Computed values

1. Ru2Ir3Co (Amm2): SevenNet-0 (machine-learned potential) volume 13.9 A^3/atom
2. SnGe9 (I-4m2): MACE-MPA-0 (machine-learned potential) volume 24.4 A^3/atom
3. In4Ga3P5Bi2 (R3m, no. 160): r²SCAN volume 21.8 A^3/atom
4. Mn2BaGe2 (I4/mmm, no. 139), (001)-plane biaxial strain: +2%: SevenNet-l3i5 (machine-learned potential) (remark: doubtful: it relaxed to a cell whose proportions differ from the given one's by over 8%) volume 21.6 A^3/atom
5. Al2PSb (I-42d, no. 122), [100] axis strained uniaxially by -1.6%: PET-OMat-S (machine-learned potential) volume 24.9 A^3/atom
6. Ag2CuInS4 (Ama2): GGA-PBEsol volume 21.3 A^3/atom
7. C3H8ClNO4 (P21/c, no. 14), at 3 gigapascals: r2SCAN+D3(BJ) volume 7.9 A^3/atom [experiment: C3H8ClNO4 (P21/c) at ambient pressure: volume = 9.71 Å³/atom (293 K, diffraction)]
8. RbTe3 (C2/m, no. 12): GGA-PBEsol volume 44.3 A^3/atom
9. γ-MoC (P-6m2), -2% uniaxial strain along [1-100]: SCAN volume 10.2 A^3/atom
10. Sb2B2PAs3 (Cm, no. 8): GGA-PBEsol volume 20.1 A^3/atom
11. TiBrI2 (Ama2): rVV10 (remark: doubtful) volume 33.1 A^3/atom
12. Ga4Fe5Mn (P4/mmm, no. 123): HSE (remark: doubtful: it relaxed to a cell whose proportions differ from the given one's by over 8%) volume 14.3 A^3/atom